Benchmark for LiPd (P-6m2)

Lattice constant c: expt.: 4.131 Å (diffraction); 4.149 Å (diffraction); 4.227 Å (diffraction) | calculated: GGA-PBEsol 4.15 Å; GGA-PBE 4.158 Å
Lattice constant a: expt.: 2.751 Å (diffraction) | calculated: GGA-PBEsol 2.741 Å; GGA-PBE 2.797 Å
Volume: expt.: 13.70 Å³/atom (diffraction); 13.85 Å³/atom (diffraction); 13.76 Å³/atom (diffraction) | calculated: revPBE 14.48 Å³/atom; revTPSS 13.62 Å³/atom; MACE-MPA-0 (machine-learned potential) 14.43 Å³/atom; GGA-PBE 14.11 Å³/atom; PET-MAD-S 1.6 (machine-learned potential) 13.77 Å³/atom; PET-OMat-S (machine-learned potential) 14.14 Å³/atom; r²SCAN 13.72 Å³/atom; GGA-PBEsol 13.49 Å³/atom; WC 13.54 Å³/atom; CHGNet 0.3.0 (machine-learned potential) 14.02 Å³/atom; SevenNet-l3i5 (machine-learned potential) 14.24 Å³/atom; PET-OMAD-S (machine-learned potential) 13.48 Å³/atom; PBE+D2 13.3 Å³/atom